First-principles data

Br1 F4 Na1 in I-4 was studied in hybrid DFT (HSE06), where its calculated band gap equals 5.3 eV. Within HSE12s, Ga1 N1 Sr1 in P4/nmm is found to have a calculated band gap of 0.0 eV. La1 S2 Y1 in R-3m was studied in HISS, where its calculated band gap equals 0.0 eV. TiAu3 in Fmmm was studied in PBEsol+SOC, where its calculated band gap equals 0.0 eV. Co2PtPdSi2 in P4mm (+2.25% uniaxial strain along [110]) was studied in SCAN, where its calculated band gap equals 0.0 eV. Cu1 Ge2 Pd1 Sc1 in I-4m2 was studied in hybrid DFT (HSE06), where its calculated band gap equals 0.0 eV. Within HISS, stannite Cu2ZnGeSe4 in I-42m is found to have a calculated band gap of 1.4 eV. Measurements on Cu2ZnGeSe4 (I-4) find a band gap of 1.38 eV (powder, diffuse reflectance). YCoAl2 in Cmcm (+1.5% uniaxial strain along [100], other dimensions held) was studied in r²SCAN+SOC, where its calculated band gap equals 0.0 eV. Within TASK, Ag1 As2 In3 Te2 in P-4m2 is found to have a calculated band gap of 0.4 eV. Ag1 S2 Y1 in P-42_1m was studied in hybrid DFT (HSE06), where its calculated band gap equals 2.2 eV. Within PBEsol+D3, B4CO4 in I-4 (at 10 GPa) is found to have a calculated band gap of 5.3 eV. Within hybrid DFT (HSE06), WPt in Pmma (on the lattice of TaPt) is found to have a calculated band gap of 0.0 eV. Within hybrid DFT (HSE06), Bi1 Cs1 K1 Sc1 Se4 in P2/m is found to have a calculated band gap of 2.2 eV. Within DD-RSH-CAM, Ag2 Cd1 Ge1 S4 in I-4 ((001) in-plane biaxial strain of +2.25%, no out-of-plane cell relaxation) is found to have a calculated band gap of 2.4 eV. Measurements on unstrained Ag2 Cd1 Ge1 S4 (Pna21) find an optical gap of 2.32 eV (at an unstated temperature, by diffuse reflectance spectroscopy). Within r²SCANh, Ag1 Cl6 Ge1 K1 in F-43m is found to have a calculated band gap of 2.9 eV. Ba2 Br2 C1 N2 in C2/m (-0.5% (001) biaxial strain) was studied in hybrid DFT (HSE06), where its calculated band gap equals 5.0 eV. Cl4 Pb1 Sr1 in P4/mmm (in the BaPbCl4 lattice) was studied in DD-RSH-CAM+SOC, where its calculated band gap equals 5.1 eV. Al9 Ni1 Ti2 in P-1 was studied in BEEF-vdW, where its calculated band gap equals 0.0 eV. Within DFT (LDA), Sc2HgAl in P4/mmm is found to have a calculated band gap of 0.0 eV. Within hybrid DFT (HSE06), ordered In0.75Al0.25P in P3m1 is found to have a calculated band gap of 1.9 eV. Experiment gives In0.75Al0.25P (alloy, P63mc) a band gap of 2.05 eV (nanostructure, 300 K, cathodoluminescence). Ti6AgSb2 in P-62m was studied in DFT (LDA), where its calculated band gap equals 0.0 eV. MgAl2O4 spinel (+2.4% uniaxial strain parallel to [111]) was studied in RS-DDH, where its calculated band gap equals 8.5 eV. Within DD-PBE0, ordered K0.5Rb0.5AlS2 in Pm is found to have a calculated band gap of 5.6 eV. Within HSE06+D3, C3 S2 in Cmce is found to have a calculated band gap of 2.9 eV.